DFT results

rhombohedral ZrBi2SrO6 (R3), neutral vacant strontium site (VSr), 40-atom host supercell
functional: r2SCAN0
calculated largest gap near E_F: 4.197 eV
calculated E_gap (HOMO-LUMO): 4.197 eV

palmierite-type strontium orthovanadate, substitutional scandium on the strontium site (Sc_Sr) (6-fold site), 1 of 12 replaced
functional: RS-DDH
calculated largest gap near E_F: 3.595 eV
total magnetization of the cell: 1 μ_B
highest spin moment of any atom: 0.146 μ_B
lab value: undoped Sr3V2O8 (R-3m): band gap 3.45 eV (powder, 295 K, UV-visible diffuse reflectance)

Ga2SnTe (I-42d), S substituting for Te, 1 in 10
functional: HSEsol
calculated largest gap near E_F: 0.777 eV
calculated E_gap (HOMO-LUMO): 0.777 eV

monoclinic MoO2Cl2 (dichlorodioxomolybdenum(VI)) (Cc), neutral native molybdenum interstitial (Mo_i), 30-atom host supercell
functional: DFT-LDA
calculated largest gap near E_F: 1.168 eV
calculated E_gap (HOMO-LUMO): 0.000 eV

cinnabar-type mercury(II) selenide (P3221), substitutional manganese on the mercury site (MnHg), 1 of 12 replaced
functional: sX-LDA
calculated largest gap near E_F: 1.025 eV
calculated E_gap (HOMO-LUMO): 1.025 eV
total magnetization of the cell: 5 μ_B
highest spin moment of any atom: 4.694 μ_B
lab value: undoped HgSe (F-43m): band gap 0.0 eV (zero-gap material)

Bi2Ti4O11 (C2/m)
functional: hybrid DFT (HSE06)
calculated largest gap near E_F: 3.531 eV
calculated E_gap (HOMO-LUMO): 3.531 eV
lab value: Bi2Ti4O11 (monoclinic, C2/c): optical gap 3.24 eV (powder, UV-Vis diffuse reflectance)

CuRhSiS4 (Imma)
functional: DFT (r2SCAN)
calculated largest gap near E_F: 1.083 eV
calculated E_gap (HOMO-LUMO): 1.083 eV

CsRbAuP (Amm2), Ge substituting for P (6-fold site), 1 in 8
functional: GW (G₀W₀@r2SCAN)
calculated largest gap near E_F: 0.948 eV
calculated E_gap (HOMO-LUMO): 0.948 eV

wurtzite-stannite CZSiS, substitutional antimony on the copper site (SbCu), 1 of 8 replaced
functional: hybrid DFT (HSE06)
calculated largest gap near E_F: 1.649 eV
calculated E_gap (HOMO-LUMO): 1.649 eV
lab value: undoped Cu2ZnSiS4 (orthorhombic, wurtzite-derived, Pmn21): band gap 3.04 eV

trigonal ordered SnPtS2.5Se1.5 (P3m1)
functional: HSE06+D3
calculated largest gap near E_F: 0.971 eV
calculated E_gap (HOMO-LUMO): 0.971 eV

orthorhombic CaH2F4 (Fddd), neutral vacant fluorine site (VF), 28-atom host supercell
functional: hybrid DFT (HSE06)
calculated largest gap near E_F: 4.618 eV
calculated E_gap (HOMO-LUMO): 4.618 eV
total magnetization of the cell: 1 μ_B

Sn2Si3C2Ge3 (C2), Fe substituting for Sn, 1 in 6
functional: M05-2X
remark: doubtful
calculated largest gap near E_F: 1.730 eV
calculated E_gap (HOMO-LUMO): 1.730 eV